Q: What does DFT-PBEsol give for Ba2Li6In (P-3m1) (+1.5% uniaxial strain parallel to [0001]) (remark: doubtful: the k-mesh, or the interpolation on it, may be too coarse)?
A: The mean density of states in a window of roughly ±0.2 eV centred on EF is 0.588 states/eV per atom, the strain energy Es is 0.056 meV atom⁻¹ and the tension-positive uniaxial stress is 0.224 GPa.

Q: What does hybrid DFT (HSE06) give for RbLaS2 (R-3m)?
A: The calculated Eg^dir is 3.803 eV, the polycrystalline shear modulus in the Voigt-Reuss-Hill approximation is 23.40 GPa, the VRH Young's modulus is 58.68 GPa, the second-order elastic constant C11 is 81.50 GPa, the second-order elastic constant C12 is 25.48 GPa and the second-order elastic constant C13 is 21.08 GPa.

Task: estimate the DFT (r2SCAN) result for SiSe2 (P2_1/c) (in the SiS2 lattice).
Answer: direction-averaged hole mass mh (harmonic mean) 0.848 m_0

Q: What does DFT (LDA) give for AgAl (Pm-3m)?
A: The formation energy from the elements is -0.01 eV atom⁻¹.

Task: estimate the DFT (r2SCAN) result for alpha-AgSbS2 (C2/c) (+1.2% biaxial strain in the (100) plane).
Answer: direction-averaged hole mass mh (harmonic mean) 1.079 m_0, strain energy Es 0.679 meV atom⁻¹ and mean in-plane stress σ∥ (positive = tensile) 0.401 GPa

Q: What does hybrid DFT (HSE06) give for SrNiO2 (Cmcm)?
A: The net magnetization is 0.50 μB/atom.

Q: What does DFT-PBEsol give for WCu3Al2 (P6_3/mmc)?
A: The B0 is 167 GPa.

Q: What does mBEEF give for FePt3 (I4/mmm) (remark: doubtful: it includes the strain energy of another functional's geometry)?
A: The formation energy from the elements is -0.29 eV atom⁻¹.
In the lab, FePt3 (Pm-3m) shows a formation enthalpy of -82.78 kJ/mol (high-temperature direct synthesis calorimetry).

Task: estimate the HLE17 result for Ag4SeF2 (I4/mmm) (in the Ag4SF2 lattice).
Answer: calculated Eg^dir 2.907 eV

Q: What does DFT-PBEsol give for Ta4N5 (I4/m) (-1.5% uniaxial strain parallel to [100])?
A: The atomic volume is 10.9 Å³/atom.

Q: What does hybrid DFT (HSE06) give for CdSnSTe (Cm) (at 4.5 gigapascals)?
A: The calculated bandgap energy is 0.00 eV.

Q: What does rev-vdW-DF2 give for CO2 (Pnma) (at 0.5 GPa)?
A: The direction-averaged hole mass mh (harmonic mean) is 3.690 m_0.